DFT results

orthorhombic Sn$_{2}$NBr (Pmn2$_{1}$), free-standing 2D crystal, 1 layer; PBE0@PBE; calculated band gap 1.5 eV
fluorite-type strontium dichloride (Fm$\bar{3}$m); GGA-PBE; calculated band gap 5.1 eV; vs experimental value: band gap 7.5 eV (Cl K and L2)